When a 2D form of WSeTe (+1% biaxial strain in its plane) is calculated with PBEsol (remark: without LO-TO splitting), the highest zone-center phonon frequency is 280 cm-1.
We ran PBEsol on ScBa2BiO6 (space group P4/mmm) (P4/mmm order with 67% unlike pairs) and found that its volume is 15 Å³/atom.
When scandium tantalate (space group No. 36) (+2% biaxial strain in the (001) plane) is calculated with revPBE, the calculated smallest direct gap is 3.188 eV.
When Cu3Bi3Sn2 (space group P4mm) is calculated with LDA (remark: doubtful: it includes the strain energy of another functional's geometry), the formation energy is 0.2 eV/atom.
We ran PBEsol on Cu2GaAlO4 (space group No. 164) (+1% biaxial strain in the (0001) plane) (remark: doubtful) and found that its hole mass (harmonic mean over directions) is 3.711 m_e.
We ran PBE on MnFeNi6 (space group No. 123) (+1% biaxial strain in the (001) plane) and found that its lattice constant a is 3.595 Å, its lattice constant c is 7.028 Å, its density is 8.464 g/cm³, its mean distance to the nearest neighbour is 2.503 Å, its shortest distance from Ni to its first shell of neighbours is 2.492 Å and its longest distance from Ni to its first shell of neighbours is 2.542 Å.
We ran GFN1-xTB (tight binding) on In6BAs7 (space group No. 160) (remark: without LO-TO splitting) and found that its highest zone-center phonon frequency is 574 cm-1.
We ran WC on HZO (space group No. 14) (remark: doubtful: it includes the strain energy of another functional's geometry) and found that its energy relative to the Pc structure is 49.06 meV/atom.
We ran PET-OMat-S+D3(BJ) (machine-learned potential) on indium monotelluride (space group No. 187) (-0.75% biaxial strain in the (0001) plane) (remark: without LO-TO splitting) and found that its highest zone-center phonon frequency is 203 cm-1.
We ran MS2 on a 2D form of molybdenum ditelluride (-0.5% biaxial strain in its plane) (remark: doubtful) and found that its mean electron effective mass is 0.54 m_e.
We ran PBE on In3PAs2 (space group Imm2) and found that its volume is 28 Å³/atom.
We ran optB88-vdW on Sn3V2S2Se8 (space group No. 156) and found that its density of states within about 0.4 eV of the Fermi level is 0.430 states/eV per atom, its spin polarisation near the Fermi level is 69.00 % and its largest spin moment on one atom is 1.321 μB.
When a 2D form of cadmium iodide (-1.5% biaxial strain in its plane) is calculated with LDA, the calculated smallest direct gap is 2.526 eV.
We ran revPBE+D3(BJ) on trigonal selenium (space group No. 154) and found that its elastic constant C33 is 109.6 GPa, its elastic constant C44 is 50.55 GPa, its Poisson's ratio (Hill average) is 0.196, its longitudinal speed of sound in a polycrystal is 3.530 km/s, its transverse speed of sound in a polycrystal is 2.170 km/s and its elastic Debye temperature is 249.9 K. Experimentally, it has a C33 of 76.1 GPa (trigonal, single crystal, 298 K), a C44 of 18.3 GPa (single crystal), a Poisson's ratio of 0.27, a longitudinal speed of sound of 3350 m/s (293 K) and a Debye temperature of 150 K (hexagonal, low-temperature value). Experimentally, Se (amorphous) has a transverse speed of sound of 0.96 km/s (290 K).
We ran PBEsol on InBPSb (space group No. 160) and found that its elastic constant C13 is 36.44 GPa, its elastic constant C33 is 183.8 GPa, its elastic constant C44 is 37.15 GPa, its Poisson's ratio (Hill average) is 0.249, its Vickers hardness (empirical estimate) is 7.001 GPa and its longitudinal speed of sound in a polycrystal is 5.086 km/s.
We ran PBEsol on In2ScAlN4 (space group No. 160) (-0.5% biaxial strain in the (0001) plane) and found that its volume is 11 Å³/atom.
We ran HSE06@PBE on In4Ga4SSe7 (space group No. 156) and found that its calculated smallest direct gap is 1.140 eV.
We ran PBEsol on Fe4AsP (space group P4mm) and found that its lattice constant a is 3.491 Å, its lattice constant c is 5.683 Å, its density is 7.896 g/cm³, its mean distance to the nearest neighbour is 2.247 Å, its shortest distance from Fe to its first shell of neighbours is 2.219 Å and its longest distance from Fe to its first shell of neighbours is 2.710 Å.
When HfWGa6 (space group No. 12) is calculated with SevenNet-l3i5 (machine-learned potential), the bulk modulus is 112 GPa.
We ran PET-OMAD-S (machine-learned potential) on SnGe (space group No. 51) (+1.5% shear strain between [100] and [010]) and found that its energy relative to the unstrained cell is 0.356 meV/atom and its shear stress is 0.256 GPa.
We ran PET-MAD-S 1.6 (machine-learned potential) on InGaAl2P4 (space group No. 6) and found that its volume is 22 Å³/atom.
We ran PBE on Nb2Ru3Ag (space group No. 166) (on the lattice of Nb2Co3Ag) and found that its density of states within about 0.2 eV of the Fermi level is 1.534 states/eV per atom.
When Sc2CuS3Se (space group No. 187) is calculated with PBEsol, the density of states within about 0.2 eV of the Fermi level is 0.428 states/eV per atom and the largest spin moment on one atom is 0.000 μB.
When hexagonal MnPtGa is calculated with LDA, the density of states within about 0.2 eV of the Fermi level is 0.663 states/eV per atom, the spin polarisation near the Fermi level is -33.95 % and the largest spin moment on one atom is 3.360 μB.